{"formula": "orthorhombic Cu3SbTe2S2", "sg": "Cmm2", "xc": "HSE06 hybrid DFT", "atomic volume [Å³ per atom]": 23.6}
{"formula": "Cs2Te5", "sg": "C2/m", "xc": "DFT (PBEsol)", "atomic volume [Å³ per atom]": 40.3}
{"formula": "VPd2Ni2", "sg": "C2/m", "xc": "r2SCAN meta-GGA", "atomic volume [Å³ per atom]": 12.7}
{"formula": "monoclinic SbNO", "sg": "Cc", "case": "+0.5% biaxial strain parallel to (001)", "xc": "rev-vdW-DF2", "atomic volume [Å³ per atom]": 19.7}
{"formula": "tetragonal Ga2At3", "sg": "I41/amd", "xc": "DFT-LDA", "atomic volume [Å³ per atom]": 34.7}
{"formula": "rhombohedral CaMnSi2O6", "sg": "R-3", "xc": "SevenNet-l3i5 (machine-learned potential)", "atomic volume [Å³ per atom]": 13.2, "observed": "CaMnSi2O6 (C2/c): volume 11.65 Å³/atom (diffraction)"}
{"formula": "InBiS3", "sg": "Cmc21", "xc": "MACE-MPA-0+D3(BJ) (machine-learned potential)", "atomic volume [Å³ per atom]": 24.7}
{"formula": "BaCuAlSi2", "sg": "I-4m2", "xc": "SG4", "atomic volume [Å³ per atom]": 19.1}
{"formula": "cubic Al5AgSe8", "sg": "F-43m", "xc": "DFT (PBEsol)", "atomic volume [Å³ per atom]": 21.6}
{"formula": "trigonal ordered Ga0.5Al0.5N", "sg": "P3m1", "case": "-2.4% biaxial strain parallel to (10-10)", "xc": "SevenNet-l3i5+D3(BJ) (machine-learned potential)", "atomic volume [Å³ per atom]": 10.6}
{"formula": "h-TiAl2", "xc": "rMS-RPBEl", "atomic volume [Å³ per atom]": 16.0, "observed": "volume 16.09 Å³/atom (diffraction)"}
{"formula": "NaAg2InCl6", "sg": "R3", "case": "-3% biaxial strain in the (0001) plane", "xc": "r2SCAN meta-GGA", "atomic volume [Å³ per atom]": 23.8}
{"formula": "monoclinic ordered Cd1.5Zn0.5CuO3", "sg": "C2", "xc": "HSE06 hybrid DFT", "atomic volume [Å³ per atom]": 16.5}
{"formula": "Pb2HgS2Se", "sg": "P-3m1", "xc": "PET-OMAD-S (machine-learned potential)", "atomic volume [Å³ per atom]": 24.5}
{"formula": "CaHgCl2", "sg": "R-3m", "xc": "r2SCAN+SOC", "atomic volume [Å³ per atom]": 32.8}
{"formula": "trigonal YGa4AlN6", "sg": "P3m1", "xc": "PET-OMAD-S (machine-learned potential)", "atomic volume [Å³ per atom]": 12.2}
{"formula": "monoclinic Ga2Al2B2Sb5P", "sg": "C2", "xc": "MACE-MPA-0 (machine-learned potential)", "atomic volume [Å³ per atom]": 23.9}
{"formula": "trigonal HfPb2O6", "sg": "P-31m", "xc": "r2SCAN meta-GGA", "atomic volume [Å³ per atom]": 13.2}
{"formula": "tetragonal NbNi2Al3", "sg": "P4/mmm", "xc": "PET-OMat-S (machine-learned potential)", "atomic volume [Å³ per atom]": 13.6}
{"formula": "tetragonal ordered Hg0.6Zn0.4Te", "sg": "I-4m2", "xc": "DFT (PBEsol)", "atomic volume [Å³ per atom]": 31.7}
{"formula": "monoclinic Nb5Ga", "sg": "P2/m", "xc": "DFT (PBEsol)", "atomic volume [Å³ per atom]": 17.0}
{"formula": "YLa2Al2", "sg": "Cmmm", "xc": "PET-MAD-S 1.6 (machine-learned potential)", "remark": "doubtful: it relaxed to a cell whose proportions differ from the given one's by over 8%", "atomic volume [Å³ per atom]": 29.5}
{"formula": "trigonal LaMgNi2Ga2", "sg": "P-3m1", "case": "at 3 gigapascals", "xc": "HSE06 hybrid DFT", "atomic volume [Å³ per atom]": 17.6}
{"formula": "monoclinic Cs2NaGaI4", "sg": "P2/m", "xc": "HSE03", "atomic volume [Å³ per atom]": 46.4}
{"formula": "rock-salt PbSe", "sg": "Fm-3m", "xc": "HSE06 hybrid DFT", "atomic volume [Å³ per atom]": 29.4, "observed": "volume 28.71 Å³/atom (diffraction)"}
{"formula": "cubic Ca6HfO8", "sg": "Fm-3m", "xc": "PET-OMat-S (machine-learned potential)", "atomic volume [Å³ per atom]": 14.8}
{"formula": "cubic Mg3GeO", "sg": "Pm-3m", "xc": "vdW-DF2", "atomic volume [Å³ per atom]": 15.7}
{"formula": "trigonal InMnVBr6", "sg": "P312", "xc": "DFT (PBEsol)", "atomic volume [Å³ per atom]": 29.1}
{"formula": "rhombohedral CdSnPAs", "sg": "R3m", "xc": "HSE06 hybrid DFT", "atomic volume [Å³ per atom]": 27.2}
{"formula": "LaSbS2F2", "sg": "Pmn21", "xc": "HSE06+D3(BJ)", "atomic volume [Å³ per atom]": 18.3}
{"formula": "trigonal BaSi2", "case": "-0.8% uniaxial deformation along [11-20]", "xc": "r2SCAN meta-GGA", "atomic volume [Å³ per atom]": 25.5, "observed": "unstrained BaSi2 (P-3m1): volume 25.20 Å³/atom (diffraction)"}
{"formula": "tetragonal InAl2P2As", "sg": "I-4m2", "case": "-4.5% biaxial strain parallel to (110)", "xc": "SG4", "atomic volume [Å³ per atom]": 21.6}